Simulation summary

r2SCANh gives BaSrSn₂S₄ (Pc, #7) an average volume per atom of 28 A^3/atom.
r2SCAN+rVV10 predicts that La₂HfTe₅ (Pnma, #62) has an average volume per atom of 31 A^3/atom.
PBEsol predicts that NiAu₂Ga₄Ge₂ (P3̄m1, #164) has an average volume per atom of 18 A^3/atom.
r2SCAN+U+rVV10 predicts that Cu₁₆Al₁₆Si₄O₄₁ (P1, #1) has an average volume per atom of 10 A^3/atom.
r2SCAN gives CaY₂Hf₃Te₃ (I4/mmm, #139) an average volume per atom of 27 A^3/atom.
r2SCAN predicts that La₂CoN₂ (I4/mmm, #139) has an average volume per atom of 17 A^3/atom.
r2SCAN+rVV10 gives BeAl₆As₄Se₄ (F4̄3m, #216) an average volume per atom of 23 A^3/atom.
r2SCAN gives Sc3Si2S (Pmmn) an average volume per atom of 18 A^3/atom.
r2SCAN predicts that KYZrO₄ (Pmc2₁, #26) has an average volume per atom of 14 A^3/atom.
HSEsol predicts that BaBeO₂ (Cmce, #64) has an average volume per atom of 13 A^3/atom.
r2SCAN gives ZrNbFe₃Rh (P6̄m2, #187) an average volume per atom of 15 A^3/atom.
When AlAsO4 (P3121) is measured, the volume is 13.63 Å³/atom (293 K, diffraction). r2SCAN+rVV10 gives AlAsO4 (P2/c) an average volume per atom of 9 A^3/atom.
PBEsol predicts that Tl₃CaCdTa₃O₁₄ (C2/c, #15) has an average volume per atom of 13 A^3/atom.
BEEF-vdW predicts that Ti₃Os₅Ge₂ (R3̄m, #166) has an average volume per atom of 15 A^3/atom.
When CuScO2 (P63/mmc) is measured, the volume is 12.78 Å³/atom (11 K, diffraction). HSE06 gives hexagonal delafossite copper scandium oxide an average volume per atom of 13 A^3/atom.
r2SCAN gives ZrRe₁₂Tc₁₂Ge₄ (I4̄3m, #217) an average volume per atom of 15 A^3/atom.
r2SCAN gives Lu₂ScSiC (Cmcm, #63) an average volume per atom of 19 A^3/atom.
r2SCAN gives Ca₂DyTaO₆ (P2₁/c, #14) an average volume per atom of 13 A^3/atom.
r2SCAN gives KPd₈Se₄Br₈ (P4̄m2, #115) an average volume per atom of 27 A^3/atom.
r2SCAN predicts that Co₂Ni₅Ga₄Sb₄ (R3̄m, #166) has an average volume per atom of 15 A^3/atom.
PBEsol gives La₃AuN (Cmcm, #63) an average volume per atom of 24 A^3/atom.
In experiments on WSi2 (I4/mmm), the volume is 13.48 Å³/atom (diffraction). r2SCAN predicts that tungsten silicide (WSi₂) (Cccm, #66) has an average volume per atom of 13 A^3/atom.
HSE06 gives LaYI₂Cl₄ (R32, #155) an average volume per atom of 46 A^3/atom.
Experimentally, Cr2Te4O11 (P21/c) has a volume of 14.93 Å³/atom (diffraction). r2SCAN predicts that Cr₂Te₄O₁₁ (P2₁, #4) has an average volume per atom of 15 A^3/atom.
HSE06+D3 gives Au₄PaSb₃P₈F₄₈ (P1̄, #2) an average volume per atom of 17 A^3/atom.
r2SCAN predicts that K₃Sr₂Ca₂Bi₃F₂₀ (Cmm2, #35) has an average volume per atom of 16 A^3/atom.
r2SCAN+rVV10 predicts that NaMg₂AlTe₄ (Pc, #7) has an average volume per atom of 34 A^3/atom.
HSE06+D3 predicts that RbMg₂BiTe (Pnma, #62) has an average volume per atom of 32 A^3/atom.
In the lab, ZnAl2S4 (Fd-3m) shows a volume of 17.88 Å³/atom (diffraction). r2SCAN+rVV10 predicts that α-zinc aluminum sulfide has an average volume per atom of 18 A^3/atom.
When SrSO4 (Pnma) is measured, the volume is 12.83 Å³/atom (diffraction). PBEsol gives strontium sulphate (SrSO₄) (Ia3̄d, #230) an average volume per atom of 14 A^3/atom.
r2SCAN gives NiCuAl₂ (Fm3̄m, #225) an average volume per atom of 12 A^3/atom.
r2SCAN predicts that ScNiB3 (R-3m) has an average volume per atom of 9 A^3/atom.